Computed values

According to vdW-DF-C09, CdSTe₂Zn₂ (#119) (uniaxial [001] strain of +3%) has a min. optical phonon freq. at Γ (imag. as negative) of 35.99 cm-1.
According to r2SCAN+rVV10, η-Mn₃N₂ ((001) biaxial strain, ε = +1.5%) has a magnetic moment per atom of 0.00 μB/atom.
According to r²SCAN, Ni₂P₂Y (#164) has a mean atomic volume of 15.6 Å³ per atom.
At the LDA level, ordered Mg₀.₇₅Zn₀.₂₅O (#187) (P = 3 GPa) shows a mean atomic volume of 10.5 Å³ per atom.
At the r²SCAN level, ordered In₀.₄Ga₀.₄Al₀.₂P (#119) shows a theoretical density of 4.087 g cm⁻³, a mean nearest-neighbour (NN) spacing of 2.412 Å, an a-axis length of 3.978 Å, a c-axis length of 28.29 Å and a ⟨d⟩ from the P site to its 4 NNs of 2.443 Å.
According to PET-OMAD-S (machine-learned potential), Cu₄O₄SSe₃Y₄ (#99) has a GH of 40.54 GPa, an E_Hill of 105.4 GPa, a second-order elastic constant C11 of 170.2 GPa, a second-order elastic constant C12 of 69.34 GPa, a second-order elastic constant C13 of 58.77 GPa and a second-order elastic constant C33 of 104.8 GPa.
At the HSE level, CoTa₃W₂ (#123) shows an electronic DOS in a window of about ±0.2 eV centered on the Fermi energy of 0.554 states/eV per atom.
At the GGA-PBEsol level, Al₂BeSe₂Te₂ (#1) shows a total (electronic + ionic) dielectric constant of 9.8.
According to r²SCAN, Hf3TiO8 (C2/m) (-2.4% biaxial strain in the (001) plane, other dimensions held) has a min. optical phonon freq. at Γ (imag. as negative) of 70.74 cm-1, an average high-frequency dielectric constant of 4.946 and a polarization-averaged long-wavelength refractive index of 2.224.
According to GGA-PBEsol, Ba₂ClO₃Sc (#129) has a second-order elastic constant C13 of 42.01 GPa, a second-order elastic constant C33 of 94.77 GPa, a second-order elastic constant C44 of 29.71 GPa, a ν_VRH of 0.274, a speed of sound (longitudinal, polycrystalline) of 4.875 km/s and a transverse sound velocity vt of the polycrystalline aggregate of 2.720 km/s.
At the HSE level, Cd₂HgS₂Se (#44) shows a calculated E_gap of 1.18 eV.
At the r²SCAN level, CaO₃Sn (#148) shows a theoretical density of 5.136 g cm⁻³, a mean nearest-neighbour (NN) spacing of 2.102 Å, an a-axis length of 5.502 Å, a c-axis length of 15.30 Å and a ⟨d⟩ from the Ca site to its 6 NNs of 2.373 Å. In the lab, CaO3Sn (R-3) shows a = 5.487, c = 15.287 Å (diffraction). In the lab, CaO3Sn (perovskite type, Pnma) shows a density of 5.572 g/cm³ (X-ray cell volume).
According to r2SCAN+D4, CuLa₂LiO₂S₂ (#115) ((100) biaxial strain, ε = -1.6%) has a mean atomic volume of 16.5 Å³ per atom.
According to r2SCAN+D3(BJ), BaIr (#166) (P = 2 GPa) (remark: doubtful) has a spin polarization near the Fermi level of -15.50 %.
According to r2SCAN-L, As₂HfNi₂ (#164) has an electronic DOS in a window of about ±0.2 eV centered on the Fermi energy of 0.594 states/eV per atom.
At the r²SCAN level, P₂SiZr (#6) shows an E_form of -0.84 eV/atom.